compound & space group & measured & method & volume per atom [Å³ per atom] \\
\hline
LaTlO$_3$ & #11 & - & r2SCAN meta-GGA & 18.4 \\
CuNi$_3$Mn$_4$P$_4$ & #215 & - & r2SCAN meta-GGA & 13.8 \\
InZn$_2$NaS$_4$ & #166 & - & r2SCAN meta-GGA & 20.4 \\
Cu$_3$Sr$_2$NaAs$_3$ & #189 & - & r²SCAN+rVV10 & 21.6 \\
RuMnLa$_2$Ge$_2$ & #129 & - & r2SCAN meta-GGA & 22.4 \\
ZnPtSc & #63 & - & DFT (PBE) & 17.5 \\
Co$_2$Ce$_3$B$_2$N$_3$ & #139 & - & r2SCAN meta-GGA & 12.8 \\
InMn$_2$KTe$_4$ & #121 & - & r²SCAN+rVV10 & 34.2 \\
CoSr$_3$O$_5$ & #215 & - & r²SCAN+U & 16.6 \\
PtLa$_2$Si$_2$ & #12 & - & r2SCAN meta-GGA & 23.7 \\
Ni$_2$MnTa & #119 & - & r2SCAN meta-GGA & 12.8 \\
InPt$_2$NaO$_6$ & #146 & - & r²SCAN+rVV10 & 11.8 \\
Sc3RhPd2Al3 & P-62m & - & r2SCAN meta-GGA & 17.4 \\
MnFeScO4 & #74 & - & HSE06 hybrid DFT & 11.5 \\
TlCdAs & #62 & - & r²SCAN+rVV10 & 25.0 \\
Ba3Hf2O7 & I4/mmm & - & HSE06+D3 & 15.4 \\
Hf$_2$AsTe$_2$ & #166 & - & r²SCAN+rVV10 & 25.8 \\
Pd$_2$NpGe$_2$ & #129 & - & r2SCAN meta-GGA & 18.8 \\
KYS$_2$O$_8$ & #148 & - & HSE06 hybrid DFT & 15.6 \\
BiCsO$_2$ & #15 & - & r2SCAN meta-GGA & 24.6 \\
CsSeF$_7$ & #146 & - & r2SCAN meta-GGA & 18.1 \\
CoNbCl6 & Fdd2 & - & DFT (PBE) & 27.7 \\
CuTlCs$_2$F$_6$ & #225 & - & r2SCAN meta-GGA & 18.4 \\
tetragonal scheelite VBiO$_4$ & #88 & VBiO4 (Pbcn): volume 13.46 Å³/atom (diffraction) & r2SCAN meta-GGA & 12.7 \\